SCAN gives CdGaSbSe in R3m a computed E_g of 0.26 eV.
DFT (PBEsol) gives CaO2Pb in Pnma, No. 62 (under 8 GPa pressure) a volume of 15.1 Å³/atom.
G0W0+BSE gives Nb2O7Pb2 in C2/m, No. 12 (using the Sn2Nb2O7 cell parameters) a lowest direct exciton binding energy of 0.408 eV and a real part of the complex refractive index at 589 nm with excitonic effects of 2.392.
DFT (PBEsol) gives NiO6Sn2Zn in R3, No. 146 a formation energy from the elements of -1.40 eV per atom.
HSE06 hybrid DFT gives PdSb2Sn in Cmmm, No. 65 a volume of 24.4 Å³/atom.
r2SCAN+rVV10 predicts that AgAuTi4 in Cmmm, No. 65 has a formation energy from the elements of -0.23 eV per atom.
PET-OMat-S (machine-learned potential) gives Ca3La2 in R-3m, No. 166 (under 8 GPa pressure) a volume of 30.7 Å³/atom.
vdW-DF-cx gives S8TaV2W in P3m1, No. 156 a near-Fermi-level density of states (DOS, window half-width ≈ 0.4 eV) of 0.427 states/eV per atom, a spin polarization near the Fermi level of -15.30 % and a largest atomic spin magnetic moment of 0.839 μ_B.
DFT (PBEsol) predicts that strontium zinc oxide in R-3m, No. 166 (-2% isotropic strain within the (10-10) plane) has a strain energy E_s of 6.589 meV/atom and a mean biaxial stress (tension positive) of -2.872 GPa.
MACE-MPA-0 (machine-learned potential) gives BGaTi in P-6m2, No. 187 a volume of 12.3 Å³/atom.
r2SCAN+rVV10 gives Al2Co4GaSn in Pmmm, No. 47 a computed E_g of 0.00 eV.
r2SCAN meta-GGA predicts that Cu2HgS4Ti in I-42m, No. 121 has a formation energy from the elements of -0.74 eV per atom.
AM05 predicts that AgAu4Zr in C2/m, No. 12 has a formation energy from the elements of -0.33 eV per atom.
r2SCAN meta-GGA gives TiSiC2 in P-4m2 (at 4.5 GPa) a computed E_g of 0.81 eV.
PBEsol+D3 predicts that MgPSb3Si2Zn in P1, No. 1 (ε = +1.6% along [001], all other strain components zero) has a computed smallest valence-to-conduction band gap at the same k-point of 0.693 eV.
r2SCAN meta-GGA gives La2MgO6Zr in R3, No. 146 (remark: doubtful) a volume of 13.2 Å³/atom.
rVV10 gives La2I5Br in Amm2 a hole eff. mass (directional harmonic avg.) of 0.625 m0, a VRH shear modulus G of 11.05 GPa, a VRH Young's modulus of 28.42 GPa, a maximum zone-centre phonon frequency ω_max of the modelled cell of 149.7 cm^-1, a ΔE_mix vs. Cmcm LaI3 and Cmcm LaBr3 of 4.196 meV/atom and a ν (Hill average) of 0.286.
MS0 predicts that KIrS2 in R3m (+3% uniaxial strain along [0001], other dimensions held) has a strain energy E_s of 5.328 meV/atom and a uniaxial normal stress (compression negative) of 2.923 GPa.
Measurements on unstrained ZnS (sphalerite, F-43m) find a band gap of 3.6 eV (at Γ). HISS gives zinc-blende ZnS in F-43m, No. 216 (shear strain of +2.25% between the [110] and [001] directions) a computed E_g of 3.86 eV.
HSE12s gives AuNO3 in R3c, No. 161 (using the AgNO3 cell parameters) (remark: doubtful: a control may not isolate what it is meant to, or may not be quite as described) a computed E_g of 2.41 eV.
DFT (PBEsol) gives MoSiC2 in R3m (remark: without LO-TO splitting) a top zone-centre optical mode of 779 cm^-1.
GFN1-xTB (tight binding) predicts that Sn2GeSi2 in R-3m (+1.6% biaxial strain in the (0001) plane) has a volume of 26.7 Å³/atom.
r2SCAN meta-GGA gives Mg4SSe4Zn in R3m, No. 160 a conduction-band effective mass of 0.20 m0.
vdW-DF-C09 predicts that La2BiO2 in I4/mmm has a near-Fermi-level density of states (DOS, window half-width ≈ 0.4 eV) of 0.165 states/eV per atom.
HSE06 hybrid DFT gives CaCuPtSr in F-43m, No. 216 (using the SrCaPtAu cell parameters) a lowest zone-center optical phonon frequency (negative if imaginary) of 49.55 cm^-1.
r2SCAN+rVV10 gives YNi3Zn2 in P6/mmm (on the lattice of YNi3Cu2) a near-Fermi-level density of states (DOS, window half-width ≈ 0.2 eV) of 0.509 states/eV per atom and a largest atomic spin magnetic moment of 0.000 μ_B.
HISS predicts that Cl4CsK2Tl in P2/m, No. 10 ((001) in-plane biaxial strain of +2.4%, no out-of-plane cell relaxation) has a computed smallest valence-to-conduction band gap at the same k-point of 5.590 eV, a strain energy E_s of 4.356 meV/atom and a mean biaxial stress (tension positive) of 0.795 GPa.
When unstrained BaO3Sb (breathing-distorted cubic perovskite, Fm-3m) is measured, the smallest direct gap is 2.54 eV (powder, 300 K, diffuse reflectance spectroscopy). HSE06 hybrid DFT gives BaO3Sb in R-3, No. 148 (-1.5% isotropic strain within the (11-20) plane) a computed E_g of 1.66 eV.
r2SCAN meta-GGA predicts that CdMgS2 in Pmmn, No. 59 has a volume of 19.0 Å³/atom.
DFT (PBEsol) gives BaPtSiZn2 in I4mm, No. 107 a lowest zone-center optical phonon frequency (negative if imaginary) of 78.49 cm^-1, a phonon resistivity ρ_ph perpendicular to c at T = 300 K of 28.07 μΩ cm, a c-axis electron-phonon resistivity at 300 K of 19.44 μΩ cm, an e-ph coupling constant of 0.417 and a 300 K electron mean free path of 8.304 nm.
r2SCAN meta-GGA gives Hf5Sc in P-62m, No. 189 a formation energy from the elements of -0.01 eV per atom.
DFT (PBEsol) gives AlAuSeTe in I2_12_12_1, No. 24 (remark: without LO-TO splitting) a top zone-centre optical mode of 330 cm^-1.